Q: What does SevenNet-0 (machine-learned potential) give for MgYPd4Pb2 (space group No. 12)?
A: The volume per atom is 19.6 A^3/atom.

Q: What does r2SCAN+rVV10 give for the (110) surface of MgScHfFe (space group No. 99) (6.5 Å slab)?
A: The E_vac − EF is 3.86 eV.

Task: estimate the HSE result for a slab cut parallel to the (001) plane of ThN (thorium nitride) (roughly 13 Å in thickness, outermost Th sites occupied by Zr).
Answer: mean density of states in a window of roughly ±0.2 eV centred on EF 0.336 states/eV per atom

Q: What does HSE give for the (0001) surface of hexagonal LaH3O3 (space group No. 176) (7.6 Å slab)?
A: The theoretical bandgap energy is 5.62 eV.

Task: estimate the MS-PBEl result for V2Nb2C3Si (space group No. 156).
Answer: mean density of states in a window of roughly ±0.4 eV centred on EF 0.526 states/eV per atom

Task: estimate the HSE result for a sulfur atom occupying a phosphorus lattice site (site 1 of 3) in In3P2As (space group No. 1) (1 out of 12) (remark: doubtful).
Answer: substitutional energy 0.40 eV

Q: What does LDA give for Hf2MoRu (space group No. 123) (remark: doubtful: it includes the strain energy of another functional's geometry)?
A: The formation energy from the elements is -0.39 eV atom⁻¹.

Q: What does HSE12s give for a nanosheet of ZnIn2S4 (zinc thioindate) (remark: doubtful)?
A: The electron affinity is 3.99 eV.

Task: estimate the r2SCAN+D3(BJ) result for neutral interstitial antimony in InGa7PSb7 (space group No. 8) (32-atom supercell).
Answer: theoretical energy of the lowest unoccupied state relative to the highest occupied state 0.000 eV

Q: What does WC give for a neutral Ni vacancy in RbNiBr3 (space group P63/mmc) (30-atom cell) (remark: not the ground state)?
A: The total magnetization of the cell is 8 Bohr magnetons and the largest local magnetic moment (spin contribution) is 1.278 Bohr magnetons.

Q: What does r²SCAN give for a slab cut parallel to the (110) plane of Yb2Si2O7 (ytterbium pyrosilicate) (thickness: approx. 11 Å) (remark: 4f levels left out)?
A: The electron affinity is 2.21 eV.

Task: estimate the r²SCAN result for ScPdIn2 (space group No. 12).
Answer: mean density of states in a window of roughly ±0.2 eV centred on EF 0.583 states/eV per atom

Task: estimate the r²SCAN result for Br substituting for P (site 2 of 2) in CdP2 (space group Pna21) (1 in 16).
Answer: theoretical widest DOS gap near the Fermi level EF 1.432 eV and theoretical energy of the lowest unoccupied state relative to the highest occupied state 1.432 eV
When undoped CdP2 (P43212) is measured, the band gap is 2.06 eV (single crystal, 300 K).

Q: What does HSE12s give for the (110) surface of CsO (caesium peroxide) (space group No. 64) (8.0 Å slab)?
A: The theoretical Eg (direct) is 1.991 eV.

Task: estimate the LDA result for the (100) surface of BeZnSn2As4 (space group No. 121) (8.7 Å slab).
Answer: E_vac − EF 4.52 eV

Q: What does r²SCAN give for Ta7Cr (space group No. 166)?
A: The mean density of states in a window of roughly ±0.4 eV centred on EF is 1.200 states/eV per atom.

Q: What does r²SCAN give for the (010) surface of LaY3S6 (space group P21/m) (4.0 Å film)?
A: The surface formation energy is 0.55 J m⁻².

Task: estimate the GGA-PBEsol result for a neutral oxygen interstitial in CuI3 (space group No. 2) (32-atom cell, Cu-rich growth conditions).
Answer: E_form 0.20 eV

Task: estimate the RS-DDH result for ScAgTe2 (space group No. 113).
Answer: theoretical widest DOS gap near the Fermi level EF 0.877 eV and theoretical energy of the lowest unoccupied state relative to the highest occupied state 0.877 eV

Task: estimate the MACE-MPA-0 (machine-learned potential) result for Co2Pt4Ni3 (space group No. 12).
Answer: volume per atom 13.4 A^3/atom

Task: estimate the HSE result for a nickel atom occupying a calcium lattice site in Ca2Ta2O7 (calcium pyrotantalate) (space group No. 227) (1 out of 8).
Answer: theoretical energy of the lowest unoccupied state relative to the highest occupied state 3.801 eV, total magnetization of the cell 2 Bohr magnetons and largest local magnetic moment (spin contribution) 1.696 Bohr magnetons

Task: estimate the GGA-PBEsol result for the (100) surface of UBN (space group Cmcm) (7.1 Å film).
Answer: mean density of states in a window of roughly ±0.2 eV centred on EF 1.484 states/eV per atom

Q: What does GGA-PBEsol give for a neutral H interstitial in Ba2Pd3Ga4Sn (space group C222) (30-atom cell)?
A: The mean density of states in a window of roughly ±0.4 eV centred on EF is 0.489 states/eV per atom.

Q: What does HSE give for the (010) surface of Sc2InAl2N5 (space group No. 44) (4.4 Å slab)?
A: The theoretical bandgap energy is 2.69 eV.